Calculated properties

NaAlSi (space group P4/nmm) by r2SCAN → DOS within ~0.2 eV of E_F 0.097 states/eV per atom
Al3B3N4Sb2 (space group Cm) by LDA → V/N 13.6 A^3/atom
Mg4SeTe3 (space group P-4m2), +1.5% (100) biaxial strain by TPSS → V/N 32.9 A^3/atom
β-lithium aluminum hydride by PBEsol+D3(BJ) → V/N 7.9 A^3/atom; vs lab value: LiAlH4 (P21/c): volume = 11.47 Å³/atom (diffraction)
CdCo2O3 (space group P3m1) by PET-OMat-S (machine-learned potential) (remark: not the ground state) → G_H 24.26 GPa, Hill Young's modulus E_H 67.89 GPa, elastic constant C11 149.9 GPa, elastic constant C12 91.61 GPa, elastic constant C13 82.72 GPa, elastic constant C33 203.2 GPa
W3MoSe4Te4 (space group Cm) by LDA (remark: doubtful) → electron band mass 0.46 m₀
Ti3W3Al2C4 (space group P3m1) by PBEsol → DOS within ~0.4 eV of E_F 0.392 states/eV per atom
MoCrB4 (space group P6/mmm), uniaxial strain ∥ [1-100]: +2.25% by PBEsol → magnetization M 0.00 μ_B/atom
L10 NiFe (space group P4/mmm), uniaxial strain ∥ [001]: +0.8% by PBEsol → unit cell dimension a 2.460 Å, cell length c 3.562 Å, volumetric mass density 8.823 g/cm3, mean NN distance 2.460 Å, smallest first-neighbour distance of iron 2.460 Å, distance from Fe to its farthest first-shell neighbor 2.490 Å; vs lab value: unstrained NiFe (tetrataenite, P4/mmm): density = 8.275 g/cm³ (calculated from cell); unstrained NiFe (tetrataenite, tetraauricupride type, P4/mmm): a = 2.533, c = 3.582 Å (primitive tetragonal cell, Z=1)
BAlN2 (space group P-4m2), -0.5% biaxial strain in the (001) plane by PET-OMAD-S (machine-learned potential) → V/N 8.0 A^3/atom
InBi (indium bismuthide) (space group Pmmn), -1% (001) biaxial strain by PET-OMAD-S (machine-learned potential) (remark: without LO-TO splitting) → maximum zone-center phonon frequency (no LO-TO splitting) 127 cm⁻¹
MgNd (space group P4/mmm) by PBEsol → DOS within ~0.4 eV of E_F 3.542 states/eV per atom, maximum atom-resolved spin moment 3.253 Bohr magnetons; vs lab value: MgNd (Pm-3m): ordered moment = 2.56 μB (for Nd, give or take 0.1, at 1.6 K, by neutron diffraction, on a powder)
RbRe2O6 (space group Fd-3m) by RPBE → DOS within ~0.4 eV of E_F 0.548 states/eV per atom, spin polarization ratio near the Fermi energy 5.74 %, maximum atom-resolved spin moment 0.743 Bohr magnetons
TiTaCo8Cu2 (space group R3m), uniaxial strain ∥ [0001]: -3% by vdW-DF-C09 (remark: doubtful) → magnetization M 0.46 μ_B/atom
Cr3Si-type Nb3Sb, +2% [110] uniaxial strain, lateral dimensions fixed by RPBE (remark: doubtful) → DOS within ~0.2 eV of E_F 0.487 states/eV per atom
CaPd2Ge2 (space group I4/mmm), +3% biaxial strain parallel to (001), zero out-of-plane strain by PBE → DOS within ~0.2 eV of E_F 0.543 states/eV per atom, elastic strain energy 15.82 meV/atom, half-trace of the in-plane stress tensor (compression negative) 4.387 GPa
ZrSSe (space group R3m) by PBE+D3(BJ) → lowest optical phonon frequency at Γ (imaginary shown as negative) 99.42 cm⁻¹
Nb3VO8 (space group Cmmm) by PBEsol (remark: not the ground state) → DOS within ~0.4 eV of E_F 0.474 states/eV per atom, spin polarization ratio near the Fermi energy 27.79 %
TiTaCoAl (space group Pmmm), shear strain of +1.12% between the [001] and [100] directions by PBEsol → DOS within ~0.2 eV of E_F 1.049 states/eV per atom, Fermi-surface average of v_F 3.393 10⁵ m/s
PtNiGe (space group Pmn21) by PBEsol → formation energy per atom -0.33 eV atom⁻¹
KLaNiO3 (space group C2/m) by r2SCAN → maximum atom-resolved spin moment 0.020 Bohr magnetons
KLaHf2S6 (space group P4/mmm) by MACE-MPA-0 (machine-learned potential) → formation energy per atom -1.60 eV atom⁻¹
SiO2 (silica) (space group Ima2), uniaxial strain ∥ [100]: +1.5% by non-SCC DFTB (tight binding) → V/N 16.7 A^3/atom; vs lab value: unstrained SiO2 (P3121): volume = 12.62 Å³/atom (diffraction)
MoSiC2 (space group P3m1) by AM05 → formation energy per atom 0.20 eV atom⁻¹
Fe2Co3Ni3 (space group P4mm) by r2SCAN → DOS within ~0.2 eV of E_F 0.594 states/eV per atom, spin polarization ratio near the Fermi energy -58.21 %, maximum atom-resolved spin moment 2.980 Bohr magnetons
Zr2VCN2 (space group P3m1) by r2SCAN+rVV10 → DOS within ~0.2 eV of E_F 0.395 states/eV per atom
Li2Be2CTe (space group P4mm) by RPBE (remark: doubtful: it includes the strain energy of another functional's geometry) → formation energy per atom -0.01 eV atom⁻¹
NaBiSn2O6 (space group P4mm) by PBE0@PBE → calculated electronic band gap 3.76 eV
MgCoTi4O8 (space group F-43m) by MACE-MPA-0 (machine-learned potential) → longitudinal wave velocity of the polycrystalline aggregate 7.548 km s⁻¹, shear sound speed (polycrystalline) 3.321 km s⁻¹, Debye temperature (elastic) 499.3 K
ThO2 (thorium dioxide) (space group P42/mnm) by SevenNet-l3i5 (machine-learned potential) → V/N 17.6 A^3/atom; vs lab value: ThO2 (Fm-3m): volume = 14.57 Å³/atom (diffraction)
BaAuInAs2 (space group P3m1), uniaxial strain ∥ [0001]: +3% by MACE-MPA-0 (machine-learned potential) → elastic strain energy 3.019 meV/atom, uniaxial stress σ (positive in tension) 1.119 GPa
Ga4N3As (space group P3m1) by PBEsol → formation energy per atom -0.28 eV atom⁻¹